{"formula": "PtLa2N2", "sg": "I4/mmm, No. 139", "case": "P_N defect, 1 in 10", "xc": "DFT (r2SCAN)", "lattice constant a [Å]": 3.800, "cell parameter along the c axis [Å]": 12.90, "average nearest-neighbor distance at the doped site [Å]": 2.251, "change in cell volume per atom [%]": 4.279}
{"formula": "CrHfP", "sg": "P-62m, No. 189", "case": "(10-10) surface plane, 5.7 Å film", "xc": "DFT (r2SCAN)", "remark": "doubtful: it includes the strain energy of another functional's geometry", "surface energy σ [J/m²]": 2.14}
{"formula": "Ni4TiZrHfP4", "sg": "Pm, No. 6", "xc": "DFT (LDA)", "calculated energy gap [eV]": 0.00}
{"formula": "Sc8Au6InSn", "sg": "C2/m", "xc": "DFT (r2SCAN)", "D(E) averaged from about 0.4 eV below to about 0.4 eV above E_F [states/eV per atom]": 0.701, "mixing enthalpy with respect to R-3m Sc4Au3In and R-3m Sc4Au3Sn [meV per atom]": -0.571}
{"formula": "Au3Y", "sg": "Pmmn, No. 59", "case": "(001) surface plane, 15.3 Å film", "xc": "DFT (r2SCAN)", "D(E) averaged from about 0.2 eV below to about 0.2 eV above E_F [states/eV per atom]": 0.473}
{"formula": "Ga4AlAs2Sb3", "sg": "Cm", "case": "Se substituting for Sb (site 3 of 3), 1 in 9", "xc": "hybrid DFT (HSE06)", "remark": "doubtful: it includes the strain energy of another functional's geometry", "substitution energy [eV]": 0.23}
{"formula": "Cu4AgLa2Ge3", "sg": "P-4m2, No. 115", "case": "Ga_Ge defect (4-fold site), 1 in 12", "xc": "PET-MAD-S 1.6 (machine-learned potential)", "substitution energy [eV]": 0.15}
{"formula": "Ti3Ir4In", "sg": "P4/mmm", "case": "Cd substituting for In, 1 in 4", "xc": "HSEsol", "D(E) averaged from about 0.4 eV below to about 0.4 eV above E_F [states/eV per atom]": 0.376}
{"formula": "Rh2CrTe4", "sg": "C2/m, No. 12", "case": "(001) surface plane, 17.8 Å film", "xc": "hybrid DFT (HSE06)", "D(E) averaged from about 0.2 eV below to about 0.2 eV above E_F [states/eV per atom]": 0.284, "spin polarization near the Fermi level [%]": 40.22, "maximum atom-resolved spin moment [μB]": 3.583}
{"formula": "AuTi3C", "sg": "Pm-3m, No. 221", "case": "Si_C defect, 1 in 8", "xc": "DFT (PBEsol)", "substitution energy [eV]": 4.46}
{"formula": "L12 GaFe3", "xc": "DFT (r2SCAN)", "D(E) averaged from about 0.4 eV below to about 0.4 eV above E_F [states/eV per atom]": 0.459, "spin polarization near the Fermi level [%]": -45.49, "maximum atom-resolved spin moment [μB]": 2.552, "expt.": "GaFe3 (Fm-3m): ordered moment = 1.7 μB (for Fe)"}
{"formula": "Ga4Cu2P2Se3S", "sg": "C2, No. 5", "xc": "DFT (r2SCAN)", "bulk modulus B [GPa]": 78}